PBEsol run on dolomite-type CdMgC₂O₆ finished: density = 4.139 g/cc, average distance from each atom to its closest neighbor = 1.474 Å, cell parameter a = 4.802 Å, c-axis length = 15.47 Å, average Cd-site bond length (6 nearest neighbors) = 2.315 Å [experiment: a = 4.782, c = 15.697 Å (powder XRD)]
PBE run on Pb2HfTiS6 (Pmm2) finished: density = 5.330 g/cc, average distance from each atom to its closest neighbor = 2.453 Å, cell parameter a = 4.781 Å, b lattice parameter = 9.497 Å, c-axis length = 5.717 Å, mean first-shell distance ⟨R⟩ for the S site = 2.442 Å
PBEsol run on TaAgCo₂ (P4/mmm) finished: density = 12.89 g/cc, average distance from each atom to its closest neighbor = 2.591 Å, cell parameter a = 3.956 Å, c-axis length = 3.347 Å, average Ag-site bond length (12 nearest neighbors) = 2.660 Å
LDA run on Al4Ge (R-3m) finished: density = 2.440 g/cc, average distance from each atom to its closest neighbor = 2.469 Å, cell parameter a = 8.482 Å, c-axis length = 17.75 Å, average Al-site bond length (6 nearest neighbors) = 2.637 Å
PBEsol run on KBaHfNbO6 (F-43m) finished: density = 6.691 g/cc, average distance from each atom to its closest neighbor = 2.179 Å, cell parameter a = 8.143 Å
PBEsol run on BaAl₄ (I4/mmm) finished: density = 3.554 g/cc, average distance from each atom to its closest neighbor = 2.834 Å, cell parameter a = 4.519 Å, c-axis length = 11.22 Å, average Ba-site bond length (16 nearest neighbors) = 3.531 Å [experiment: density = 3.54 g/cm³ (X-ray density), a = 4.57, c = 11.25 Å (Al4Ba type)]
PBEsol run on NbMg (Pm3̄m) finished: density = 5.335 g/cc, average distance from each atom to its closest neighbor = 2.872 Å, cell parameter a = 3.317 Å, average Nb-site bond length (8 nearest neighbors) = 2.872 Å
PBE+D3(BJ) run on BVCSn (R3m) finished: density = 6.468 g/cc, average distance from each atom to its closest neighbor = 1.982 Å, cell parameter a = 2.846 Å, c-axis length = 21.12 Å, average Sn-site bond length (13 nearest neighbors) = 2.934 Å
PBEsol run on Ca₄FeTaO₈ (Cmmm) finished: density = 5.120 g/cc, average distance from each atom to its closest neighbor = 1.998 Å, cell parameter a = 5.360 Å, b lattice parameter = 11.92 Å, c-axis length = 5.329 Å, average Ca-site bond length (9 nearest neighbors) = 2.586 Å
PBEsol run on YInGa₂N₄ (P2/m) finished: density = 7.265 g/cc, average distance from each atom to its closest neighbor = 2.160 Å, cell parameter a = 5.440 Å, b lattice parameter = 3.239 Å, c-axis length = 5.457 Å, conventional unit-cell parameter β = 108.4 degrees
PBE run on Mg3ZnO4 (Pm-3m), +0.8% biaxial strain in the (001) plane finished: density = 4.265 g/cc, average distance from each atom to its closest neighbor = 2.123 Å, shortest O–neighbor distance in the first coordination shell = 2.123 Å, maximum distance from O to its first-shell neighbors = 2.153 Å, ε⊥ (normal to the (001) plane) = -0.627 %
r²SCAN run on HfZr3N4 (P-3m1), P-3m1 order with 12% unlike pairs finished: density = 8.844 g/cc, average distance from each atom to its closest neighbor = 2.281 Å, cell parameter a = 3.173 Å, c-axis length = 21.89 Å
r²SCAN run on smithsonite (ZnCO₃) (R3̄c) finished: density = 4.440 g/cc, average distance from each atom to its closest neighbor = 1.454 Å, cell parameter a = 4.661 Å [experiment: density = 4398 kg/m³ (293 K), a = 4.653, c = 15.026 Å (smithsonite)]
r²SCAN run on CuSbS2 (R3m) finished: density = 4.749 g/cc, average distance from each atom to its closest neighbor = 2.360 Å, cell parameter a = 3.717 Å, c-axis length = 21.87 Å, mean first-shell distance ⟨R⟩ for the S site = 2.233 Å [experiment: CuSbS2 (chalcostibite, Pnma): density = 4.959 g/cm³ (natural mineral, specific gravity)]
PBE run on cubic perovskite BaGeO3 (Pm-3m) finished: density = 6.783 g/cc, average distance from each atom to its closest neighbor = 2.156 Å, cell parameter a = 3.982 Å, average Ge-site bond length (6 nearest neighbors) = 1.991 Å [experiment: BaGeO3 (hexagonal): density = 4.73 g/cm³]
rev-vdW-DF2 run on Ga2PI (R3m) finished: density = 4.376 g/cc, average distance from each atom to its closest neighbor = 2.571 Å, cell parameter a = 3.949 Å, c-axis length = 25.07 Å, average I-site bond length (3 nearest neighbors) = 2.897 Å